GW (G₀W₀@PBE) gives Ga2AlAs3 in Imm2 (+2% biaxial strain in the (001) plane) a calculated E_gap of 1.47 eV. DFT-HSE06 predicts that PbHgSeTe in R3m has a calculated E_gap of 0.78 eV. PBE+D3(BJ) predicts that CuPt-ordered GaAlAs2 in R3m ((0001)-plane biaxial strain: +1%) has a calculated E_gap of 0.65 eV. DFT-PBE predicts that rhombohedral Pb2SSe in R-3m (at 2 GPa) has a calculated E_gap of 0.34 eV. As measured, PbS0.5Se0.5 (alloy, Fm-3m) at ambient pressure has a band gap of 0.33 eV (300 K). DFT (LDA) gives spinel Si3N4 (at 15 GPa) a calculated E_gap of 3.50 eV. Experimentally, Si3N4 (cubic spinel, Fd-3m) at ambient pressure has a band gap of 4.8 eV (powder, soft X-ray absorption and emission spectroscopy). DFT-PBE predicts that cubic perovskite PbTiO3 (Pmmm prior to relaxation) has a calculated E_gap of 1.66 eV. r2SCAN0 gives orthorhombic AlTaO4 in Cmmm a calculated E_gap of 4.51 eV. DFT-r2SCAN predicts that ZrTiSi2 in Pmm2 has a calculated E_gap of 0.00 eV. HSE06@PBE predicts that a sheet of BiSbTe3 (-3% biaxial strain in its plane) (remark: doubtful: the step to a band edge, which was taken from another method's bands, may not hold here) has a calculated E_gap of 1.32 eV. HSE06@PBE gives CdHgZnSe3 in C2221 a calculated E_gap of 1.02 eV. BLYP gives trigonal Sr2GeTiO6 in P-3m1 a calculated E_gap of 2.44 eV. GFN1-xTB (tight binding) predicts that Ge7C in P3m1 has a calculated E_gap of 0.00 eV. DFT-HSE06 gives SnSi11 in R3 (+4.5% biaxial strain in the (0001) plane) (remark: doubtful: the step to a band edge, which was taken from another method's bands, may not hold here) a calculated E_gap of 0.66 eV. RPBE gives Cr2O3 in R-3c (+1.2% shear strain between [11-20] and [1-100]) a calculated E_gap of 1.55 eV. Experiment gives unstrained Cr2O3 (R-3c) a band gap of 3.3 eV (mostly optical). DFT (LDA) predicts that KCd4P3 in R-3m (+1.5% biaxial strain in the (0001) plane) has a calculated E_gap of 0.00 eV. DFT-PBEsol predicts that orthorhombic MnFe4 in Fmmm has a calculated E_gap of 0.00 eV. DFT-PBEsol predicts that Mg2ZnO3 in I4/mmm (+3% shear strain between [001] and [110]) has a calculated E_gap of 2.32 eV. rSCAN predicts that trigonal TaNb4CN4 in P3m1 has a calculated E_gap of 0.00 eV. HSE06@PBE gives Mg2Zn2S3Se in P3m1 a calculated E_gap of 3.03 eV. rev-vdW-DF2 predicts that monoclinic Sn3MoSe6Te2 in Pm has a calculated E_gap of 0.00 eV. DFT-HSE06 predicts that Sc2TaNbO8 in P2 (-1.2% uniaxial strain along [100]) has a calculated E_gap of 5.25 eV. HSE03 gives rhombohedral Sc2GaAlO6 in R3 (in the In2GaAlO6 lattice) a calculated E_gap of 5.27 eV. DFT-r2SCAN gives tetragonal CeTi2Ge2Sb in P4mm a calculated E_gap of 0.00 eV. GFN1-xTB (tight binding) gives TaNb3S8 in P2/m (+2% biaxial strain in the (001) plane, other dimensions held) a calculated E_gap of 0.00 eV.